At the PET-MAD-S 1.6 (machine-learned potential) level, Sn3Cd3S4Se2 in C2/m, #12 shows a volume per atom of 23.3 Å³/atom.
According to DFT-PBEsol, MnPt2 in Pnma has a volume per atom of 14.3 Å³/atom.
According to DFT-HSE06, CdPb3S2Se2 in R3m, #160 has a volume per atom of 26.2 Å³/atom.
According to rev-vdW-DF2, Hf3S4SeTe in P3m1 (+1.6% biaxial strain in the (0001) plane) has a volume per atom of 24.2 Å³/atom.
At the DFT-PBEsol level, beryllium tin lead antimonide (Be2SnPbSb4) in I-4, #82 shows a volume per atom of 28.2 Å³/atom.
At the rev-vdW-DF2 level, Sb8S9 in R-3m, #166 (uniaxial [1-100] strain of -2.4%) shows a volume per atom of 24.9 Å³/atom.
According to r2SCAN+SOC, intermetallic NbPd2 in Immm, #71 (+2.4% isotropic strain within the (001) plane) has a volume per atom of 16.1 Å³/atom.
According to DFT-PBEsol, intermetallic Ru6CoNi3 in P4mm, #99 (-2.4% isotropic strain within the (001) plane) has a volume per atom of 11.9 Å³/atom.
At the DFT-PBEsol level, LaLuCu2O4 in P-3m1 shows a volume per atom of 16.1 Å³/atom.
According to DFT-PBEsol, BiAsS4 in I-4, #82 has a volume per atom of 24.1 Å³/atom.
According to DFT-PBEsol, SbAsTe3 in P21/m, #11 has a volume per atom of 30.8 Å³/atom.
At the DFT (LDA) level, intermetallic Ag2Zn3Ga3 in R32, #155 shows a volume per atom of 15.2 Å³/atom.
At the BEEF-vdW level, intermetallic Ru9Ni in P-6m2, #187 shows a volume per atom of 13.7 Å³/atom.
According to DFT-HSE06, hafnium germanate in Cmmm, #65 has a volume per atom of 10.8 Å³/atom. Measurements on HfGeO4 (I41/a) find a volume of 10.34 Å³/atom (diffraction).
At the r2SCAN+SOC level, intermetallic Hf6ZnBi2 in P-62m, #189 shows a volume per atom of 21.8 Å³/atom.
At the DFT-PBEsol level, nickel gold tin antimonide (Ni3AuSn2Sb) in Cm, #8 (+3% isotropic strain within the (001) plane) shows a volume per atom of 17.5 Å³/atom.
According to DFT-r2SCAN, Cs3Bi in P63/mmc has a volume per atom of 59.1 Å³/atom.
According to DFT-HSE06, AgCu2 in Cmcm has a volume per atom of 14.0 Å³/atom.
At the MACE-MPA-0 (machine-learned potential) level, titanium cobalt nickel silicide (TiCo2NiSi5) in P3m1, #156 shows a volume per atom of 13.6 Å³/atom.
At the rVV10 level, C4H10N4Se2 in P21/c shows a volume per atom of 10.5 Å³/atom.
According to DFT-PBEsol, rock-salt TiN in Fm-3m has a volume per atom of 9.3 Å³/atom. Experiment gives TiN (Fm-3m) a volume of 9.49 Å³/atom (diffraction).
At the MACE-MPA-0 (machine-learned potential) level, Sr2HfPtO6 in C2/m (at 5 GPa) shows a volume per atom of 12.9 Å³/atom.
At the PET-OMAD-S (machine-learned potential) level, Pb5S2SeTe2 in I4mm, #107 (under an applied pressure of 6 GPa) shows a volume per atom of 26.7 Å³/atom.
At the DFT-r2SCAN level, Zr3IrCu2Al3 in P-62m (at 12 GPa) shows a volume per atom of 15.7 Å³/atom.
At the DFT-r2SCAN level, Sr3Zn4Si2 in C2/m shows a volume per atom of 24.2 Å³/atom.
According to DFT-r2SCAN, intermetallic Ti2Mo2Ru in I4/mmm, #139 (uniaxial [100] strain of +1.2%) has a volume per atom of 15.3 Å³/atom.
At the HSE06+D3(BJ) level, silicon diselenide in P-3m1, #164 shows a volume per atom of 20.0 Å³/atom. Experiment gives SiSe2 (Ibam) a volume of 28.25 Å³/atom (diffraction).
At the r2SCAN+rVV10 level, RhSb3Se3S5 in Cm, #8 shows a volume per atom of 23.2 Å³/atom.
At the DFT-r2SCAN level, intermetallic InGaBi2 in I-42d, #122 (+3.6% isotropic strain within the (001) plane) shows a volume per atom of 36.2 Å³/atom.
At the DFT-r2SCAN level, zeta-Fe2N-type CV2 (uniaxial [100] strain of +2%) shows a volume per atom of 10.9 Å³/atom. When unstrained CV2 (Pbcn) is measured, the volume is 10.99 Å³/atom (diffraction).
At the PET-OMat-S (machine-learned potential) level, YSc2InN4 in Pmmm shows a volume per atom of 12.8 Å³/atom.
According to DFT-PBEsol, ilmenite-type ZnGeO3 in R-3 (-2.25% biaxial strain in the (11-20) plane) has a volume per atom of 9.7 Å³/atom.